crystal & symmetry & case & method & remark & result & experiment \\
\hline
ScZrIn₂ & No. 123 & - & r²SCAN & the magnetic order is undecided & largest atomic moment 0.43 μB; magnetisation 0.07 T; size of the spin polarisation at Fermi level 21 %; lead of parallel spins over the best other order 0.0 meV per magnetic atom & - \\
CaOs₂O₆ & No. 162 & - & r²SCAN & - & density 7.35 g/cm³; cohesive energy 5.54 eV/atom & - \\
EuBi(BO₃)₂ & No. 148 & - & the Hubbard-I limit (on PBEsol, with multiplets scaled to measurement) & - & charge-transfer energy from the filled bands to the 4f shell 2.5 eV; valence of the lanthanide in the Hubbard-I limit 3 & - \\
NaZnP & No. 194 & - & HSEsol & - & calculated least direct gap 1.92 eV; density 3.35 g/cm³; energy above competing phases -91 meV/atom & - \\
Li₅CuAs₂ & No. 59 & - & r2SCAN+rVV10 & - & density 3.40 g/cm³; energy above competing phases 14 meV/atom; cohesive energy 2.98 eV/atom & - \\
KAs₂Te & No. 12 & - & HSE & - & calculated least direct gap 1.56 eV; calculated band gap with spin-orbit coupling 1.45 eV & - \\
Cs₂CrCl₄ (cesium tetrachlorochromate(II)) & No. 15 & - & r2SCAN+U & - & largest atomic moment 3.41 μB; magnetisation 0.00 T; lead of parallel spins over the best other order -55 meV per magnetic atom & - \\
EuSO₄ (europium(II) sulfate) & No. 88 & gap: HSE06, wavelength: 589, thickness: 500 & an independent-particle absorption spectrum (r2SCAN, shifted to HSE06's gap) & - & calculated height of the onset of absorption above the band gap 0.12 eV; spread of the onset of absorption between polarisations 0.00 eV; absorption coefficient at 589 nm 0.00 per μm; limiting solar efficiency of a film 500 nm thick 0.0 %; refractive index at 589 nm 1.76; birefringence at 589 nm 0.010 & EuSO4 (BaSO4 type, Pnma): refractive index 1.67 (single crystal, at 589 nm, greatest principal value) \\
Rb₂PdS₆ & No. 87 & - & HSE & - & calculated band gap 2.2 eV & - \\
CsKVF₇ & No. 59 & - & r²SCAN & - & calculated least direct gap 2.67 eV & - \\
Na₂NiFeO₄ & No. 10 & - & r2SCAN+U & - & density 4.53 g/cm³; energy above competing phases 22 meV/atom; states at Fermi level 0.28 per eV per atom & - \\
Ca₂RuH₄ & No. 136 & - & r2SCANh & - & energy of formation -0.6 eV/atom & - \\
TiMnAl & Amm2 & - & r²SCAN & the magnetic order is undecided & net moment 0.2 μB/atom & - \\
SrPt₂ & No. 227 & - & GGA-PBE & - & net moment 0.0 μB/atom & - \\
Li2Cl3 & C2/m & - & r²SCAN & - & calculated least direct gap 3.41 eV & - \\
NaLaO₂ (sodium lanthanum oxide) & No. 15 & - & HSE & - & calculated band gap 5.1 eV & - \\
BaPdS₂ & No. 63 & - & r²SCAN & - & bulk modulus 45 GPa & - \\
Hg₉Te & No. 4 & - & r²SCAN & - & net moment 0.0 μB/atom & - \\
MgPb5 & I4/m & - & r²SCAN & - & net moment 0.0 μB/atom & - \\
AgMo₂O₆ & No. 123 & - & r²SCAN & - & volume 13 Å³/atom & - \\
AlB₃O₆ (aluminum metaborate) & No. 186 & - & HSE & - & calculated least direct gap 9.18 eV & - \\
GdRh5H4 & Cccm & - & r²SCAN & - & energy of formation -0.2 eV/atom & - \\
cubic perovskite lead metagermanate & - & - & LDA & - & net moment 0.0 μB/atom & - \\
MnSnF₆ & No. 148 & - & GGA-PBE & - & density 3.66 g/cm³; energy above competing phases -20 meV/atom; cohesive energy 4.20 eV/atom & density 3.98 g/cm³ (LiSbF6 type, pycnometry) \\
RuOF₃ & No. 87 & - & r2SCAN+rVV10 & - & density 4.67 g/cm³; energy above competing phases 10 meV/atom; cohesive energy 4.13 eV/atom & - \\
CaSnF₆ & No. 148 & - & r2SCAN0 & - & volume 18 Å³/atom & - \\
WF₄ (tungsten tetrafluoride) & No. 69 & - & r2SCAN+U+rVV10 & - & density 6.89 g/cm³; energy above competing phases 40 meV/atom & - \\
Ba₂Pb & No. 225 & - & r2SCAN+rVV10 & - & net moment 0.0 μB/atom & - \\
K₃NaO₂ & No. 129 & - & HSE & - & volume 20 Å³/atom & - \\
LaC₄ & No. 12 & - & r²SCAN & - & density 4.87 g/cm³; energy above competing phases -25 meV/atom; cohesive energy 7.10 eV/atom; states at Fermi level 0.27 per eV per atom & - \\
AlSb (aluminum antimonide) & - & - & r2SCAN+rVV10 & - & energy of formation -0.2 eV/atom & formation enthalpy -50.2 kJ/mol \\
BaGaSnH & No. 156 & element: H & r²SCAN & - & mean binding energy of the H 0.50 eV per atom; swelling with the H, against the emptied crystal 1.2 %; energy above rivals with all the H removed 9 meV per atom; size of the swelling with its H 1.2 %; mean binding energy of H 0.50 eV & - \\